Calculated properties

According to GGA-PBEsol, Al2PSb (R3m) (-0.8% biaxial strain in the (0001) plane) has an a of 4.074 Å, a c-axis lattice parameter of 20.33 Å, a ρ$_{calc}$ of 3.525 g/cm3, an average nearest-neighbor distance of 2.443 Å, a shortest P nearest-neighbour distance of 2.371 Å and a d$_{max}$ from P to its first coordination shell of 2.450 Å.

According to SCAN, Sr2Zr2P3Cl3 (Amm2) (remark: doubtful) has an electronic DOS in a window of about ±0.2 eV centered on the Fermi energy of 0.064 states/eV per atom.

At the LDA level, CaF$_2$ (P4$_2$/mnm) (under biaxial strain of +3.6% in the (001) plane) shows a static relative permittivity of 6. As measured, unstrained CaF2 (phase not stated) has a static permittivity of 6.8 (single crystal, 303 K, as-cleaved, frequency independent 10^2 to 10^7 Hz, capacitance bridge).

According to HSE06, Y3GaN4 (R-3m) has a calculated direct band gap of 2.404 eV.

According to BLYP, a freestanding sheet of Ge has an electronic DOS in a window of about ±0.2 eV centered on the Fermi energy of 0.258 states/eV per atom.

According to r²SCAN+D3(BJ), GeC (P63/mmc) (remark: without LO-TO splitting) has an ω$_{max}$(Γ) of 869 cm⁻¹.

At the GGA-PBEsol level, ScIn4GaN6 (C2/m) shows a compression modulus of 185 GPa.

At the GGA-PBE level, tetragonal Mn$_2$Sb shows a volume of 17 Å3/atom. In experiments on it, the volume is 18.17 Å³/atom (diffraction).

At the GGA-PBE level, a 2D sheet of Mo2ReS5Se (uniaxially strained by +1% along a shortest lattice vector) (remark: doubtful) shows a WF of 4.5 eV.

According to r²SCAN, a freestanding sheet of WNbS$_3$Se (in-plane uniaxial ε = +0.75%, ⊥ shortest lattice translation) has an electronic DOS in a window of about ±0.2 eV centered on the Fermi energy of 0.469 states/eV per atom.

According to r²SCAN, Sr$_3$O$_2$Se (P$\bar{3}$m1) has an a of 3.893 Å, a c-axis lattice parameter of 9.688 Å, a ρ$_{calc}$ of 4.883 g/cm3 and an average nearest-neighbor distance of 2.719 Å.

At the r²SCAN+rVV10 level, HfSnS$_4$ (P3m1) shows a volume of 23 Å3/atom.

At the GGA-PBEsol level, a freestanding sheet of GeSb$_2$STe$_3$ (in-plane uniaxial ε = +3%, ⊥ shortest lattice translation) (remark: doubtful: the gap is so narrow that the bands may be inverted) shows a m$_e$* of 0.16 m_0.

At the PET-OMat-S (machine-learned potential) level, LuGaPAs (Pmm2) (under biaxial strain of -1.6% in the (010) plane) (remark: without LO-TO splitting) shows an ω$_{max}$(Γ) of 301 cm⁻¹.

According to HSE06, a freestanding sheet of GaSbTe$_3$ (remark: doubtful: this k-mesh is coarse for a metal) has a WF of 5.1 eV.

According to LDA, 1T-TaSe$_2$ (under biaxial strain of +2% in the (0001) plane) has a calculated energy gap of 0.0 eV. In experiments on unstrained TaSe2 (P63/mmc), the band gap is 0 eV (a metal, no gap).

According to WC, Ge$_5$As$_3$ (Pm$\bar{3}$m) has a calculated energy gap of 0.0 eV.

At the LDA level, 3R-InSe (ε_[0001] = -3%, uniaxial) (remark: without LO-TO splitting) shows an ω$_{max}$(Γ) of 228 cm⁻¹. Experimentally, unstrained InSe (gamma (layered), R3m) has a highest zone-centre phonon of 227 cm⁻¹ (Raman).

According to MEAM (force field), MnFe$_5$ (P2/m) (under biaxial strain of +0.5% in the (010) plane) has a ΔE vs. the undeformed cell of 0.595 meV/atom and a half-trace of the in-plane stress tensor (compression negative) of 1.609 GPa.

According to PW91, Fe$_2$PtPd$_3$Ni$_2$ (Pmm2) has a magnetization M of 1.1 μB per atom.

According to r²SCAN, ScAlO$_3$ (R32) has a m$_e$* of 2.01 m_0.

According to GGA-PBE, Sn$_3$SSe$_5$ (P3m1) has a direction-averaged hole mass m$_h$ (harmonic mean) of 0.568 m_0.

At the GGA-PBEsol level, LiTaO3 (Cmcm) shows a relative energy E$_{rel}$ (reference: R3c structure) of 190.2 meV/atom.

According to LDA, SnTiN$_2$ (R$\bar{3}$m) (external pressure of 15 GPa) has an electronic DOS in a window of about ±0.2 eV centered on the Fermi energy of 0.170 states/eV per atom and a Fermi-surface average of v$_F$ of 2.796 10⁵ m/s.

At the LDA level, Pd$_2$Co$_2$GeSi (P$\bar{6}$m2) (remark: not the ground state) shows a volume of 12 Å3/atom.

According to WC, CsPbI$_2$Br (Pmmm) (P21/m symmetry prior to optimization) (remark: doubtful: it includes the strain energy of another functional's geometry) has a formation enthalpy of -1.2 eV/atom.

According to revPBE, B2 CoAl (external pressure of 10 GPa) has an electronic DOS in a window of about ±0.2 eV centered on the Fermi energy of 0.412 states/eV per atom and a Fermi-surface average of v$_F$ of 3.213 10⁵ m/s.

At the PET-OMAD-S (machine-learned potential) level, Ca$_6$Sb$_3$Br$_2$Cl (P31m) shows a formation enthalpy of -1.4 eV/atom.

According to PBE+D4, wurtzite CuCl (P6$_3$mc) (ε_[11$\bar{2}$0] = -1%, uniaxial) has a volume of 19 Å3/atom. Measurements on unstrained CuCl (P63mc) find a volume of 21.25 Å³/atom (diffraction).

At the GGA-PBEsol level, WSiC$_2$ (P6$_3$mc) (under biaxial strain of -3% in the (11$\bar{2}$0) plane, other dimensions fixed) shows an electronic DOS in a window of about ±0.2 eV centered on the Fermi energy of 0.442 states/eV per atom, a ΔE vs. the undeformed cell of 39.77 meV/atom and a half-trace of the in-plane stress tensor (compression negative) of -19.47 GPa.

According to GGA-PBEsol, ilmenite-type MgSnO$_3$ (under biaxial strain of -1.5% in the (0001) plane, other dimensions fixed) has an average nearest-neighbor distance of 2.025 Å, a shortest O nearest-neighbour distance of 2.023 Å and a d$_{max}$ from O to its first coordination shell of 2.158 Å.

According to MACE-MPA-0 (machine-learned potential), LaNbC$_2$ (P4/mmm) has a lowest ω$_{opt}$(Γ) (< 0 if imaginary) of -277.5 cm⁻¹.